Simulation summary

NbW$_{3}$Se$_{8}$ (No. 44), +2% biaxial strain in the (010) plane by PBE+D3(BJ) → average volume per atom 20.8 Å3/atom
PbRuO$_{3}$ (No. 221) by PBE → average volume per atom 12.7 Å3/atom
InGaSSe (No. 187), +1.5% biaxial strain in the (0001) plane by PET-OMAD-S+D3(BJ) (machine-learned potential) → average volume per atom 24.1 Å3/atom
GeSb2Se4 (I-4m2) by PBEsol → average volume per atom 25.4 Å3/atom
In$_{2}$AlN$_{3}$ (No. 146) by SevenNet-l3i5 (machine-learned potential) → average volume per atom 14.1 Å3/atom
Pb$_{3}$ZrTi$_{2}$O$_{9}$ (No. 99), +2% uniaxial strain along [110] by PBE → average volume per atom 14.2 Å3/atom
Ca3HgCu2O6 (P2/m) by SevenNet-0 (machine-learned potential) → average volume per atom 13.1 Å3/atom
GeSe (No. 194) by LDA → average volume per atom 21.5 Å3/atom [measured: GeSe (Pnma): volume 22.91 Å³/atom (diffraction)]
tetragonal LiH$_{2}$N, -4.5% biaxial strain in the (110) plane by r2SCAN → average volume per atom 7.3 Å3/atom [measured: unstrained LiH2N (I-4): volume 8.15 Å³/atom (diffraction)]
InAl$_{3}$P$_{2}$As$_{2}$ (No. 160), -2.25% biaxial strain in the (0001) plane by PET-MAD-S 1.6 (machine-learned potential) → average volume per atom 22.2 Å3/atom
ZrTaNb$_{2}$N$_{4}$ (No. 156) by r2SCAN → average volume per atom 11.2 Å3/atom
Hf$_{3}$ZrO$_{8}$ (No. 25), +1% uniaxial strain along [010] by PBE → average volume per atom 11.3 Å3/atom